Calculated properties

crystal, space group, theory, remark, result, expt.
hexagonal LaNiIn, P6̄2m, the RPA on formation and cohesion (on PBEsol's orbitals), from fcc In, ΔEf^RPA -0.46 eV per atom, -
cubic ZrCu₂Zn, Fm3̄m, the RPA on formation and cohesion (on PBEsol's orbitals), from hcp Zr, ΔEf^RPA -0.25 eV per atom, -
TiFe, Pm-3m, the RPA on formation and cohesion (on PBE's orbitals), -, ΔEf^RPA -0.36 eV per atom; E_coh (RPA) 4.63 eV per atom, "formation enthalpy = -45 kJ/mol (at 298 K, by solution calorimetry)"
cubic NbTc, Pm3̄m, the RPA on formation and cohesion (on PBE's orbitals), -, ΔEf^RPA -0.39 eV per atom; E_coh (RPA) 7.22 eV per atom, -
rhombohedral Mg₃TeO₆, R3̄, the RPA on formation and cohesion (on PBEsol's orbitals), -, ΔEf^RPA -2.36 eV per atom; E_coh (RPA) 4.43 eV per atom, -
monoclinic La₂CeO₅, C2/c, the RPA on formation and cohesion (on PBEsol's orbitals), -, ΔEf^RPA -3.54 eV per atom, -
chalcopyrite LiAlTe₂, -, the RPA on formation and cohesion (on PBEsol's orbitals), -, ΔEf^RPA -0.88 eV per atom; E_coh (RPA) 3.12 eV per atom, -
orthorhombic IrBe₂, Cmcm, the RPA on formation and cohesion (on PBEsol's orbitals), -, ΔEf^RPA -0.60 eV per atom, -
BaSn, Cmcm, the RPA on formation and cohesion (on PBEsol's orbitals), from white Sn, ΔEf^RPA -0.82 eV per atom, -
rhombohedral KIO3, R3m, the RPA on formation and cohesion (on PBEsol's orbitals), -, ΔEf^RPA -0.97 eV per atom; E_coh (RPA) 2.78 eV per atom, KIO3 (P1): formation enthalpy = -508 kJ/mol (298 K)
monoclinic AlNbO₄, C2/m, the RPA on formation and cohesion (on PBEsol's orbitals), -, ΔEf^RPA -2.98 eV per atom, -
YNiAl, P-62m, the RPA on formation and cohesion (on PBEsol's orbitals), -, ΔEf^RPA -0.61 eV per atom, -